HgKC3N3S3 [P21/m, no. 11], germanium atom occupying a carbon lattice site (Ge_C) (site 3 of 3), 1-in-12 replacement
functional: HSE06 hybrid DFT
remark: doubtful: the cell isn't fully relaxed
computed widest gap near the Fermi level: 2.612 eV
computed gap between filled and empty levels: 2.612 eV

orthorhombic SiAs2 [Pbam, no. 55], gallium atom occupying a silicon lattice site (Ga_Si) (site 1 of 2), 1-in-16 replacement
functional: HSE06+D3(BJ)
computed widest gap near the Fermi level: 0.870 eV
computed gap between filled and empty levels: 0.000 eV

CdSiP2 [I-42d, no. 122], molybdenum atom occupying a cadmium lattice site (Mo_Cd), 1-in-10 replacement
functional: HISS
computed widest gap near the Fermi level: 1.633 eV
computed gap between filled and empty levels: 1.633 eV
measured: undoped CdSiP2 (chalcopyrite, I-42d): band gap = 2.2 eV (0 K)

CoTeMoO6, nanosheet
functional: HSE06 hybrid DFT
computed widest gap near the Fermi level: 3.456 eV
computed gap between filled and empty levels: 3.456 eV
largest spin moment on one atom: 2.708 μB

Zn2Cd5Te7 [R3m, no. 160], neutral tellurium self-interstitial (Te_i), simulation box of 42 atoms
functional: HSE06 hybrid DFT
computed widest gap near the Fermi level: 1.253 eV
computed gap between filled and empty levels: 1.253 eV

Ga4PAs3 [P-4m2, no. 115], tellurium atom occupying a phosphorus lattice site (Te_P), 1-in-4 replacement
functional: BEEF-vdW
computed widest gap near the Fermi level: 0.572 eV
computed gap between filled and empty levels: 0.000 eV
measured: Ga4PAs3 (alloy, F-43m): band gap = 1.72 eV (film, photoluminescence)

SbTeCl [P3m1, no. 156], neutral antisite tellurium on the chlorine sublattice (Te_Cl), simulation box of 27 atoms
functional: HSE06+D3(BJ)
computed widest gap near the Fermi level: 0.643 eV
computed gap between filled and empty levels: 0.000 eV
net spin moment of the cell: 1 μB
largest spin moment on one atom: 0.314 μB

Al2S3 [R-3, no. 148], neutral sulfur vacancy defect (Vac_S), simulation box of 70 atoms
functional: DFT (PBEsol)
remark: doubtful: the cell may not be fully relaxed
computed widest gap near the Fermi level: 1.136 eV
computed gap between filled and empty levels: 1.136 eV
measured: undoped Al2S3 (wurtzite): band gap = 4.1 eV (298 K)

Al2GaIn3P6 [Pm, no. 6], neutral phosphorus vacancy defect (Vac_P) (site 2 of 6), simulation box of 24 atoms
functional: TM
remark: doubtful
computed widest gap near the Fermi level: 0.640 eV

KIBr6 [P-1, no. 2], neutral bromine vacancy defect (Vac_Br) (next to 1 I), simulation box of 24 atoms
functional: HSE06 hybrid DFT
computed widest gap near the Fermi level: 1.722 eV
computed gap between filled and empty levels: 1.722 eV
net spin moment of the cell: 1 μB
largest spin moment on one atom: 0.473 μB

Hf5S8Se2 [P3m1, no. 156], phosphorus atom occupying a sulfur lattice site (P_S) (site 6 of 8), 1-in-24 replacement
functional: r2SCAN meta-GGA
remark: doubtful
computed widest gap near the Fermi level: 0.217 eV
measured: undoped HfS1.6Se0.4 (alloy, P-3m1): band gap = 1.73 eV (300 K, optical absorption edge)

BiRb3F6 [R3, no. 146], neutral rubidium vacancy defect (Vac_Rb) (site 3 of 3), simulation box of 30 atoms
functional: DD-RSH-CAM
remark: doubtful
computed widest gap near the Fermi level: 4.727 eV

AlIn3Zn2O8 [R-3m, no. 166], neutral antisite aluminum on the zinc sublattice (Al_Zn), simulation box of 28 atoms
functional: DFT (PBEsol)
computed widest gap near the Fermi level: 1.555 eV
computed gap between filled and empty levels: 0.000 eV

Sn3Si5 [Pm, no. 6], bismuth atom occupying a tin lattice site (Bi_Sn) (site 1 of 3), 1-in-12 replacement
functional: HSE06 hybrid DFT
computed widest gap near the Fermi level: 0.516 eV
computed gap between filled and empty levels: 0.000 eV

Ti2FeLiO6 [R3, no. 146], zinc atom occupying a lithium lattice site (Zn_Li), 1-in-4 replacement
functional: DFT (PBEsol)
remark: not the ground state
computed widest gap near the Fermi level: 0.844 eV
computed gap between filled and empty levels: 0.000 eV

VTi2HfO8 [Cm, no. 8], sulfur atom occupying an oxygen lattice site (S_O) (site 2 of 8), 1-in-32 replacement
functional: EV93
computed widest gap near the Fermi level: 1.189 eV
computed gap between filled and empty levels: 0.489 eV

PdSO4 [C2/c, no. 15], tellurium atom occupying a sulfur lattice site (Te_S), 1-in-8 replacement
functional: r2SCAN meta-GGA
remark: doubtful: it relaxed to a cell whose proportions differ from the given one's by over 8%
computed widest gap near the Fermi level: 1.509 eV
computed gap between filled and empty levels: 1.509 eV

CoAuNa2O4 [Amm2, no. 38], fluorine atom occupying an oxygen lattice site (F_O) (5-fold site), 1-in-16 replacement
functional: HISS
remark: not the ground state
computed widest gap near the Fermi level: 3.783 eV
computed gap between filled and empty levels: 3.783 eV
net spin moment of the cell: 9 μB
largest spin moment on one atom: 2.584 μB

BaTiO3 [Amm2]
functional: MGGAC
computed widest gap near the Fermi level: 2.774 eV
computed gap between filled and empty levels: 2.774 eV
measured: BaTiO3 (tetragonal, P4mm): band gap = 3.3 eV

CaTlTeI [R3m], neutral Ca vacancy, 28-atom cell
functional: HSE06 hybrid DFT
remark: doubtful: the moment doesn't fit the electron count, so bands are partly filled on this k-mesh
computed widest gap near the Fermi level: 2.349 eV
computed gap between filled and empty levels: 0.000 eV
net spin moment of the cell: 1.75 μB
largest spin moment on one atom: 0.284 μB

scheelite LuPO4, neutral lithium interstitial (Li_i), simulation box of 24 atoms
functional: r2SCAN meta-GGA
computed widest gap near the Fermi level: 6.422 eV
computed gap between filled and empty levels: 0.000 eV
measured: undoped LuPO4 (I41/amd): band gap = 8.27 eV (approximate value)

Cd2MgSe3 [Imm2, no. 44]
functional: DD-PBE0
computed widest gap near the Fermi level: 2.196 eV
computed gap between filled and empty levels: 2.196 eV

YSc2GaN4 [Pm], neutral N vacancy (next to 1 Ga, 1 Sc and 2 Y), 32-atom cell
functional: HSE06 hybrid DFT
computed widest gap near the Fermi level: 1.309 eV
computed gap between filled and empty levels: 0.641 eV
net spin moment of the cell: 1 μB
largest spin moment on one atom: 0.069 μB

CuLi3Cl4 [R3m, no. 160], oxygen atom occupying a chlorine lattice site (O_Cl) (site 4 of 4), 1-in-16 replacement
functional: PBEsol+SOC
computed widest gap near the Fermi level: 2.269 eV
computed gap between filled and empty levels: 0.000 eV

AlN [Fm-3m], As substituting for N, 1 in 27
functional: GW (G0W0 from HSE06)
computed widest gap near the Fermi level: 5.009 eV
computed gap between filled and empty levels: 5.009 eV
measured: undoped AlN (2H, P63mc): band gap = 6.2 eV (300 K)

AlGa7P8 [Pm, no. 6], neutral gallium vacancy defect (Vac_Ga) (site 3 of 5), simulation box of 32 atoms
functional: HSE06 hybrid DFT
computed widest gap near the Fermi level: 1.315 eV
net spin moment of the cell: 3 μB
largest spin moment on one atom: 0.391 μB

Tl2GeS3 [P-1], Bi substituting for Ge, 1 in 6
functional: HSE06 hybrid DFT
computed widest gap near the Fermi level: 1.901 eV
computed gap between filled and empty levels: 0.000 eV
measured: undoped Tl2GeS3 (P-1): band gap = 2.3 eV

CaSrBa2Te4 [P2/m, no. 10]
functional: HSEsol
computed widest gap near the Fermi level: 2.195 eV
computed gap between filled and empty levels: 2.195 eV

SnZnCu2S4 [I-4, no. 82], arsenic atom occupying a copper lattice site (As_Cu) (site 1 of 2), 1-in-8 replacement
functional: PBEsol0
remark: doubtful
computed widest gap near the Fermi level: 1.666 eV
computed gap between filled and empty levels: 1.666 eV

scheelite-type BaWO4 [I41/a]
functional: DD-r²SCANH
computed widest gap near the Fermi level: 7.887 eV
computed gap between filled and empty levels: 7.887 eV

chalcopyrite GaCuSe2
functional: vdW-DF2
computed widest gap near the Fermi level: 0.274 eV
computed gap between filled and empty levels: 0.274 eV
measured: band gap = 1.68 eV (bulk)

ScSbSe2Te, sulfur atom occupying a tellurium lattice site (S_Te) (next to 3 Sb) in a sheet, 1-in-6 replacement
functional: AM05
computed widest gap near the Fermi level: 0.893 eV
computed gap between filled and empty levels: 0.893 eV